DFT results

ScBi2TiO6 (R3) by PET-OMat-S (machine-learned potential) → shear modulus (VRH average) 37.89 GPa, VRH Young's modulus 101.8 GPa, elastic modulus C11 193.7 GPa, elastic modulus C12 114.5 GPa, elastic modulus C13 83.62 GPa, elastic modulus C33 105.3 GPa
strontium titanate (R3m, #160) by DFT (PBE) → shear modulus (VRH average) 57.26 GPa, VRH Young's modulus 149.7 GPa, elastic modulus C11 267.6 GPa, elastic modulus C12 87.03 GPa, elastic modulus C13 57.02 GPa; vs measured: SrTiO3 (Pm-3m): Young's modulus 285 GPa; SrTiO3 (cubic perovskite, Pm-3m): shear modulus 117 GPa
YSc2InN4 (Pmm2) by PET-OMAD-S (machine-learned potential) → shear modulus (VRH average) 117.1 GPa, VRH Young's modulus 288.9 GPa, isotropic Poisson ratio (VRH) 0.233, longitudinal sound velocity vl (polycrystalline) 7.554 km/s, polycrystalline transverse sound velocity 4.456 km/s, Debye temperature derived from elastic moduli 636.7 K
chromium(II) selenide (Fm-3m, #225), at 3 GPa by SevenNet-0 (machine-learned potential) → shear modulus (VRH average) 19.81 GPa, VRH Young's modulus 52.49 GPa, elastic modulus C11 65.94 GPa, elastic modulus C12 42.02 GPa, elastic modulus C44 27.78 GPa, isotropic Poisson ratio (VRH) 0.325